Computed values

Within DFT (PBEsol), GeSSnTe in R3m (-2.4% (0001) biaxial strain) is found to have an a of 4.013 Å, a cell parameter along the c axis of 21.10 Å, a calculated density of 5.941 g cm⁻³, an average nearest-neighbor distance of 2.758 Å, a d_min(Sn–first shell) of 2.716 Å and a longest Sn bond length in the first coordination shell of 2.716 Å.
A two-dimensional (2D) nanosheet of Ge2P2Te (+1.2% in-plane biaxial strain) was studied in DFT (PBEsol), where its average nearest-neighbor distance equals 2.433 Å, its thickness between the outermost atoms equals 7.631 Å, its d_min(Te–first shell) equals 2.769 Å and its longest Te bond length in the first coordination shell equals 2.769 Å.
FRb in Fm-3m was studied in DFT (PBE), where its calculated smallest direct gap equals 6.308 eV. Experiment gives FRb (Fm-3m) a band gap of 10.3 eV.
Co2PtNi in Cmmm was studied in DFT (PBEsol), where its net spin moment equals 1.11 μ_B/atom.